Q: What does GW (G0W0@r²SCAN) give for rubidium hydride (P63/mmc)?
A: The calculated band gap is 5.7 eV.
Experimentally, RbH (Fm-3m) has an optical gap of 4.91 eV (at an unstated temperature, by optical transmission).

Q: What does DFT (PBE) give for NaTlPtS2 (Cmc21)?
A: The formation energy is -0.6 eV/atom.

Q: What does HSE06 hybrid DFT give for NaBi3O4Br2 (Amm2)?
A: The calculated band gap is 3.2 eV.

Task: estimate the r2SCAN meta-GGA result for Li2PtH3 (Immm).
Answer: formation energy -0.5 eV/atom

Task: estimate the r2SCAN meta-GGA result for NaLa3Zn4I2 (R-3m).
Answer: formation energy -0.8 eV/atom

Q: What does strained cells' stresses (r²SCAN+rVV10) give for RbScTe2 (R-3m)?
A: The longitudinal modulus, as AMSET was given it is 62 GPa.

Task: estimate the r²SCAN+rVV10 result for GaTeI (Pnnm).
Answer: lowest optical vibration at Γ -9 cm⁻¹ and highest vibration at Γ, with the longitudinal shift 236 cm⁻¹

Q: What does r²SCAN+rVV10, averaged at 300 K give for Ge4As3P5 (Cm)?
A: The mean hole mass is 0.93 mₑ.

Task: estimate the r²SCAN+U result for 2H delafossite silver cobalt oxide.
Answer: volume 11 Å³/atom

Q: What does r2SCAN meta-GGA give for HoCu3Cl6 (P31m) (remark: without LO-TO splitting)?
A: The highest zone-center phonon is 307 cm-1.

Q: What does r2SCAN meta-GGA give for Cs3PdC2 (P-31m)?
A: The magnetic moment is 0.0 μB/atom.

Q: What does an optimally tuned hybrid (PBE-based) give for GaGeP (Pmn21)?
A: The tuned share of exact exchange at short range is 26.8 % and the spread of the Wannier function that it's tuned on is 2.22 Å².

Task: estimate the r2SCAN meta-GGA result for zinc-blende silver(I) bromide.
Answer: density 5.12 g/cm³, energy above competing phases 32 meV/atom and cohesive energy 2.52 eV/atom
Experiment gives AgBr (Fm-3m) a cohesive energy of 477 kJ/mol (heats of formation). Experiment gives AgBr (cubic, Fm-3m) a density of 6473 kg/m³ (293 K).

Q: What does r2SCAN meta-GGA give for SrAg4Cd2 (P42/mnm)?
A: The volume is 22 Å³/atom.

Task: estimate the r2SCAN meta-GGA result for LiCaCd (Imma).
Answer: density 3.51 g/cm³, energy above competing phases 3 meV/atom, cohesive energy 1.83 eV/atom and states at Fermi level 0.59 per eV per atom

Q: What does r2SCAN meta-GGA give for MgIr3Si7 (R-3c)?
A: The formation energy is -0.5 eV/atom.

Q: What does r2SCAN meta-GGA give for RhAuZn2 (P4/mmm)?
A: The formation energy is -0.4 eV/atom.

Q: What does r2SCAN meta-GGA give for LaAcF6 (P-6m2)?
A: The density is 6.89 g/cm³, the energy above competing phases is 24 meV/atom and the cohesive energy is 6.11 eV/atom.

Task: estimate the r2SCAN meta-GGA result for SnP2S6 (C2).
Answer: electronic permittivity 5.03
In the lab, SnP2S6 (R3) shows an electronic permittivity of 4.551 (single crystal, along c, constant term A).

Q: What does optB86b-vdW give for ScInS2 (R-3m)?
A: The density is 4.18 g/cm³ and the energy above competing phases is 6 meV/atom.

Task: estimate the r2SCAN meta-GGA result for KTaW2O9 (Cm).
Answer: volume 14 Å³/atom

Task: estimate the r2SCAN meta-GGA result for LiPtSb (P63mc).
Answer: volume 19 Å³/atom

Q: What does r²SCAN, of the electrons alone, at long wavelengths give for PbTiF6 (F-43m)?
A: The refractive index is 1.650 and the birefringence is 0.000.

Q: What does HSE06+D3 give for TiSCl (Pmmn)?
A: The formation energy is -1.7 eV/atom.

Task: estimate the r²SCAN+rVV10 result for NaInH4 (Cmcm).
Answer: magnetic moment 0.0 μB/atom

Task: estimate the r2SCAN meta-GGA result for scandium tellurate (P-31m).
Answer: magnetic moment 0.0 μB/atom

Task: estimate the r²SCAN+rVV10 result for Ba3HfBi5 (P63/mcm).
Answer: formation energy -0.8 eV/atom

Task: estimate the r2SCAN meta-GGA result for BePd2S3 (I-4m2).
Answer: formation energy -0.7 eV/atom

Task: estimate the r²SCAN+rVV10 result for TlYSe2 (P63/mmc).
Answer: density-of-states mass of the electrons 0.81 mₑ, electron mass in the lightest direction 0.49 mₑ, electron mass in the heaviest direction 0.55 mₑ, electrons' distance to the next band at their edge 0.71 eV, density-of-states mass of the holes 0.33 mₑ and hole mass in the lightest direction 0.18 mₑ

Q: What does r2SCAN meta-GGA give for LiPtAg (F-43m)?
A: The formation energy is 0.1 eV/atom.

Q: What does r2SCAN meta-GGA give for ruthenium trioxide (R-3c) (remark: the magnetic order is undecided)?
A: The largest atomic moment is 0.58 μB, the magnetisation is 0.00 T, the size of the spin polarisation at Fermi level is 0.0 % and the lead of parallel spins over the best other order is -1 meV per magnetic atom.

Q: What does HSE06 hybrid DFT give for SrVO3F (Pnma)?
A: The calculated least direct gap is 4.44 eV.